First-principles data

At the BEEF-vdW level, cubic NiO (Fm-3m, cubic) (remark: without LO-TO splitting) shows a top optical phonon of 325 cm-1. Experiment gives it a highest zone-centre phonon of 399 cm⁻¹ (at room temperature, by infrared reflectivity, on a single crystal).

According to rVV10, kalininite (ZnCr2S4) (remark: without LO-TO splitting) has a top optical phonon of 373 cm-1.

At the AM05 level, stannite-type Cu2ZnSnSe4 (remark: without LO-TO splitting) shows a top optical phonon of 222 cm-1. In the lab, Cu2ZnSnSe4 (I-4) shows a highest zone-centre phonon of 236 cm⁻¹ (powder, Raman).

At the revPBE level, zircon-type ScPO4 (I41/amd) (remark: without LO-TO splitting) shows a top optical phonon of 1018 cm-1.

According to DFT-PBEsol, tetragonal KHF2 (remark: without LO-TO splitting) has a top optical phonon of 1572 cm-1. Measurements on it find a highest zone-centre phonon of 1450 cm⁻¹ (infrared absorption between 90 and 293 K).

At the DFT-PBE level, tetragonal BiOI (P4/nmm, tetragonal) (remark: without LO-TO splitting) shows a top optical phonon of 436 cm-1.

At the BLYP level, anatase TiO2 (I4_1/amd, tetragonal) (remark: without LO-TO splitting) shows a top optical phonon of 590 cm-1. Experiment gives it a highest zone-centre phonon of 639 cm⁻¹ (anatase, powder, Raman).

According to revPBE+D3, diamond-cubic Ge (Fd-3m, cubic) (remark: without LO-TO splitting) has a top optical phonon of 292 cm-1. Experimentally, it has a highest zone-centre phonon of 301 cm⁻¹ (Raman spectroscopy).

At the PET-OMAD, harmonic, on a structure that the potential relaxed and DFT didn't level, cubic Cu3N (remark: without LO-TO splitting) shows a top optical phonon of 655 cm-1. In the lab, Cu3N (cubic anti-ReO3, Pm-3m) shows a highest zone-centre phonon of 629.1 cm⁻¹ (film, FTIR reflectivity and transmissivity).

According to HSE06+D3, tausonite (SrTiO3) (remark: without LO-TO splitting) has a top optical phonon of 563 cm-1. When it is measured, the highest zone-centre phonon is 546 cm⁻¹ (cubic perovskite, earlier experimental reports).

At the optB86b-vdW level, rock-salt RbF (remark: without LO-TO splitting) shows a top optical phonon of 159 cm-1. Measurements on it find a highest zone-centre phonon of 156 cm⁻¹ (far-infrared reflection).

At the DFT-PBE level, cubic ZnCr2O4 (Fd-3m, cubic) (remark: without LO-TO splitting) shows a top optical phonon of 645 cm-1. In experiments on it, the highest zone-centre phonon is 688 cm⁻¹ (cubic spinel, single crystal, 300 K, Raman scattering).

According to DFT-PBEsol, chalcostibite CuSbS2 (Pnma, orthorhombic) (remark: without LO-TO splitting) has a top optical phonon of 343 cm-1. In the lab, CuSbS2 (chalcostibite, Pnma) shows a highest zone-centre phonon of 335 cm⁻¹ (film, Raman).

According to revPBE, cubic Cs2SnI6 (Fm-3m, cubic) (remark: without LO-TO splitting) has a top optical phonon of 145 cm-1.

At the revPBE level, huebnerite MnWO4 (remark: without LO-TO splitting) shows a top optical phonon of 797 cm-1. In the lab, MnWO4 (P2/c) shows a highest zone-centre phonon of 885 cm⁻¹ (wolframite, highest Raman-active mode (Ag); infrared modes not listed, Raman spectroscopy).

According to RPBE, palmierite-type Ba3V2O8 (remark: without LO-TO splitting) has a top optical phonon of 827 cm-1.

According to PET-OMat, harmonic, on a structure that the potential relaxed and DFT didn't, α-MoO3 (Pnma) (remark: without LO-TO splitting) has a top optical phonon of 989 cm-1. In experiments on it, the highest zone-centre phonon is 996 cm⁻¹ (298 K, b_u Mo-O1 stretch, infrared spectroscopy).

At the PET-MAD, harmonic, on a structure that the potential relaxed and DFT didn't level, rock-salt LiF (remark: without LO-TO splitting) shows a top optical phonon of 306 cm-1. In the lab, it shows a highest zone-centre phonon of 305.2 cm⁻¹.

At the BEEF-vdW level, 3C-AlN (remark: without LO-TO splitting) shows a top optical phonon of 639 cm-1. Experimentally, AlN (F-43m) has a highest zone-centre phonon of 646 cm⁻¹ (film, infrared spectroscopic ellipsometry).

According to optB86b-vdW, 3R-LaCuO2 (remark: without LO-TO splitting) has a top optical phonon of 635 cm-1. As measured, it has a highest zone-centre phonon of 652 cm⁻¹ (3-layer polytype, powder, Raman).

At the DFT (r2SCAN) level, corundum-type Mg4Ta2O9 (remark: without LO-TO splitting) shows a top optical phonon of 818 cm-1. In the lab, it shows a highest zone-centre phonon of 823 cm⁻¹ (powder, 84 K, Raman scattering).

At the revPBE+D3 level, inverse spinel NiFe2O4 (Imma, orthorhombic) (remark: D3 may have made this false; without LO-TO splitting) shows a top optical phonon of 618 cm-1. Experimentally, NiFe2O4 (spinel, Fd-3m) has a highest zone-centre phonon of 700 cm⁻¹ (powder, Raman).

According to PET-OMAD, harmonic, on a structure that the potential relaxed and DFT didn't, rock-salt BaSe (remark: without LO-TO splitting) has a top optical phonon of 106 cm-1. In experiments on BaSe (Fm-3m), the highest zone-centre phonon is 100 cm⁻¹ (infrared reflection TO mode).

At the PBE+D3 level, tetragonal ErPO4 (I4_1/amd, tetragonal) (remark: without LO-TO splitting) shows a top optical phonon of 1034 cm-1. In the lab, it shows a highest zone-centre phonon of 1058 cm⁻¹ (295 K, micro-Raman).

According to revPBE, wolframite NiWO4 (remark: without LO-TO splitting) has a top optical phonon of 809 cm-1. Measurements on NiWO4 (P2/c) find a highest zone-centre phonon of 887 cm⁻¹ (powder, Raman scattering).

According to r2SCANh, zinc-blende AlP (F-43m, cubic) (remark: without LO-TO splitting) has a top optical phonon of 443 cm-1. Experiment gives it a zone-centre TO phonon of 439.4 cm⁻¹ (zincblende, single crystal).

At the PET-OMat, harmonic, on a structure that the potential relaxed and DFT didn't level, 9R-BaRuO3 (remark: without LO-TO splitting) shows a top optical phonon of 587 cm-1. In the lab, BaRuO3 (R-3m) shows a highest zone-centre phonon of 625 cm⁻¹ (9-layer polytype, single crystal, 300 K, Raman scattering).

According to PBE0, bromellite (BeO) (remark: without LO-TO splitting) has a top optical phonon of 898 cm-1. When it is measured, the highest zone-centre phonon is 1097 cm⁻¹ (bromellite, Raman).

According to PBE+D3, halite (NaCl) (remark: without LO-TO splitting) has a top optical phonon of 177 cm-1. As measured, NaCl (Fm-3m) has a highest zone-centre phonon of 164 cm⁻¹ (film, far-infrared transmission).

According to vdW-DF-cx, orthorhombic WTe2 (remark: without LO-TO splitting) has a top optical phonon of 234 cm-1.

At the DFT (LDA) level, rock-salt CaSe (Fm-3m, cubic) (remark: without LO-TO splitting) shows a top optical phonon of 191 cm-1. In experiments on it, the highest zone-centre phonon is 168 cm⁻¹ (single crystal, infrared reflection).

At the DFT (r2SCAN) level, β-Nb3Br8 (remark: without LO-TO splitting) shows a top optical phonon of 303 cm-1. In experiments on it, the highest zone-centre phonon is 310 cm⁻¹ (300 K, polarized Raman scattering).